DFT results

compound & symmetry & system & method & result & measured \\
\hline
KSnCl₃ & P2₁2₁2₁, No. 19 & - & a fit to the RPA's screening (on r2SCAN's bands) & inverse screening length μ 1.22 Å⁻¹ & - \\
YBiO4 & C2/c & (121) surface & r2SCAN+rVV10 & surface formation energy 1.2 J m-2 & - \\
rock-salt TlBr & Fm-3m & - & r2SCAN & incompressibility 19 GPa & TlBr (Pm-3m): bulk modulus 22.3 GPa (single crystal, 298 K, from single-crystal elastic constants) \\
La₂MgO₄ & Cmce, No. 64 & - & r2SCAN & mass per unit volume 6.32 g/cm³; E_compound − E_competing phases 35 meV atom⁻¹; E_coh 6.44 eV per atom & - \\
NiAs-type MgPo & P63/mmc & - & HSE06 & computed minimum direct band gap 0.92 eV & - \\
ZrO2: monoclinic ZrO2 with 1 C, 1 N and 1 H added, and 1 O removed, structure fb5844 & - & - & r2SCAN & total energy change from the initial state -2.87 eV & - \\
Na₃WO₄Cl & P4/nmm, No. 129 & - & r2SCAN & computed minimum direct band gap 5.32 eV & - \\
MgBeSe2 & Pna21 & - & r2SCAN+rVV10 & E_form -1.2 eV per atom & - \\
MAX-phase Hf₂SnN & - & - & r2SCAN & E_form -1.1 eV per atom & - \\
Sc₃Os₃GeSi₂ & P6̄2m, No. 189 & - & r2SCAN & V/N 16 Å³/atom & - \\
PbBi₂Nb₂O₉ & I4/mmm, No. 139 & - & r2SCAN+rVV10 & magnetic moment 0.0 μ_B/atom & - \\
RaPdZn & P6̄m2, No. 187 & - & r2SCAN & mass per unit volume 7.85 g/cm³; E_compound − E_competing phases 0 meV atom⁻¹; E_coh 2.80 eV per atom; N(EF) 0.44 per eV per atom & - \\
NC–Si–O–Si–H dimers at +2% strain & - & - & VASP (PBE, half hole) & ΔEB(N 1s) -1.20 eV; Si 2p binding energy shift of the left atom 1.34 eV & - \\
AgAuSc₂O₄ & R3̄m, No. 166 & - & HSE06 & magnetic moment 0.0 μ_B/atom & - \\
LiOH & P4/nmm, No. 129 & - & r2SCAN+rVV10 & mass per unit volume 1.55 g/cm³ & density 1.46 g/cm³ \\
Ta2AlC MAX phase & P63/mmc & - & r2SCAN & V/N 14 Å³/atom & - \\
Be4P6N12S & I-43m & - & r2SCAN & incompressibility 166 GPa & - \\
ThNi & Pnma, No. 62 & - & r2SCAN+rVV10 & V/N 21 Å³/atom & volume 21.61 Å³/atom (diffraction) \\
B2 CoAl & Pm-3m & - & PBE & E_form -0.6 eV per atom & formation enthalpy -110 kJ/mol (thermochemical measurement) \\
OsAl₁₂(211) surface & Im3̄, No. 204 & - & r2SCAN & E_vac − EF 4.2 eV & - \\
K₂CdO₂ & I4/mmm, No. 139 & - & r2SCAN & V/N 21 Å³/atom & K2CdO2 (Pbcn): volume 19.20 Å³/atom (diffraction) \\
BaBe₂S₃ & Cmcm, No. 63 & - & r2SCAN+rVV10 & computed band-gap energy 3.3 eV & - \\
Sr(110) surface & Fm3̄m, No. 225 & another termination & r2SCAN & surface formation energy 0.5 J m-2 & - \\
B in Si(001) at −2.3% strain under Sb at Δμ = −0.96 eV & - & - & r2SCAN & clearing threshold in Δμ -1.01 eV; distance to the nearest phase boundary 0.050 eV; segregation energy E_seg -0.169 eV & - \\
Ge(iPr)Cl2(NMe2), 200 °C & - & - & PySCF (B3LYP, small basis) & ΔE of reaction on oxide -0.36 eV; log10 of the selectivity toward oxide 4.16; log10 of the saturation exposure for the hole, in Pa·s 4.77; log10 of the fractional coverage of the slower surface -3.68 & - \\
CsCu₂NbTe₄ & Pma2, No. 28 & - & HSE06 & computed minimum direct band gap 1.85 eV & - \\
BiScGeTe₄ & C2/m, No. 12 & - & r2SCAN+rVV10 & magnetic moment 0.0 μ_B/atom & - \\
xenotime-type ScPO₄ & - & - & an optimally tuned hybrid & computed band-gap energy 8.2 eV & optical gap 7.5 eV (powder, exciton peak in VUV luminescence excitation spectrum) \\
Na₃POS₃ & R3m, No. 160 & - & r2SCAN & E_form -1.4 eV per atom & - \\
ordered GeSe₀.₅S₀.₅ & P2₁/m, No. 11 & - & r2SCAN+rVV10 & V/N 22 Å³/atom & - \\
diamond (C) synthesized at 1500 °C with boron doping at a level of 10^19 cm⁻³ & - & - & our DFT code (r2SCAN) & decimal logarithm of the hole number density per cubic centimetre 17.80; log₁₀(solubility/cm⁻³) 20.04; μ − μ_sat -0.753 eV & - \\
Mg8Os3SiH18 & Pm-3m & - & r2SCAN & V/N 9 Å³/atom & - \\